DFT results

r²SCAN predicts that CaLa₂ZrO₆ in No. 14 has a net spin moment of 0.0 μB per atom.
r²SCAN gives Zr₅Sb₃Se in No. 193 a net spin moment of 0.0 μB per atom.
r²SCAN predicts that BaAl2O4 in Ama2 has a net spin moment of 0.0 μB per atom.
r²SCAN gives MnNiSb2 in P-3m1 a net spin moment of 0.0 μB per atom.
PBE predicts that EuNi4B in P6/mmm has a net spin moment of 1.1 μB per atom.
HSEsol predicts that BiCuTeBr₂ in No. 164 has a net spin moment of 0.0 μB per atom.
r²SCAN gives eta-Ta₂N₃ in No. 62 a net spin moment of 0.0 μB per atom.
r²SCAN predicts that RbCrCl₃ in No. 15 has a net spin moment of 0.0 μB per atom.
HSE06 predicts that K2WO3S in C2/m has a net spin moment of 0.0 μB per atom.
r²SCAN gives Tl₂AgScF₆ in No. 115 a net spin moment of 0.0 μB per atom.
r²SCAN predicts that Mn(CN)₂ in No. 102 has a net spin moment of 0.0 μB per atom.
r2SCAN+rVV10 predicts that Ta2O4IBr in Amm2 has a net spin moment of 0.0 μB per atom.
r²SCAN predicts that TiCu₄Be in No. 36 has a net spin moment of 0.0 μB per atom.
r²SCAN predicts that Li14Si3O13 in C2/c has a net spin moment of 0.0 μB per atom.
r²SCAN gives W₂Pt₄Sb in No. 123 a net spin moment of 0.0 μB per atom.
PBE gives GdPdN in No. 129 a net spin moment of 2.3 μB per atom.
r2SCAN+rVV10 gives La₆CNI₃ in No. 5 a net spin moment of 0.0 μB per atom.
HSE06 gives Cr₆ThO₈ in No. 65 a net spin moment of 0.0 μB per atom.
r2SCAN+U gives MnInO3 in P63/mmc a net spin moment of 0.0 μB per atom.
r2SCAN+U+rVV10 predicts that MnMoO₄·H₂O in No. 2 has a net spin moment of 0.0 μB per atom.
HSE06 gives TlCN in No. 129 a net spin moment of 0.0 μB per atom.
r2SCAN+U gives trivanadium heptoxide (V₃O₇) in No. 1 a net spin moment of 0.0 μB per atom.
r2SCAN+U+rVV10 gives Ba₂Mn₂O₅ in No. 55 a net spin moment of 0.0 μB per atom.
r2SCAN+rVV10 gives RbKIF₂ in No. 139 a net spin moment of 0.0 μB per atom.
r²SCAN predicts that Ba₂RuH₄ in No. 139 has a net spin moment of 0.0 μB per atom.
r2SCAN+U+rVV10 predicts that CoCl₂·2H₂O in No. 12 has a net spin moment of 0.0 μB per atom. In the lab, it shows a saturation moment per atom of 0.3333 μB (in a saturating field, 4 K, magnetization).
r²SCAN gives KCuCoSe₂ in No. 66 a net spin moment of 0.0 μB per atom.
PBE gives SiC in Imm2 a net spin moment of 0.0 μB per atom.
r2SCAN+rVV10 gives europium(II) carbonate (EuCO₃) in No. 11 (remark: the magnetic order is undecided) a net spin moment of 1.4 μB per atom.
r²SCAN predicts that BeSb₂ in No. 20 has a net spin moment of 0.0 μB per atom.
vdW-DF-cx gives titanium monochloride (TiCl) in No. 164 a net spin moment of 0.0 μB per atom.
PBE predicts that SrAgBi in No. 194 has a net spin moment of 0.0 μB per atom.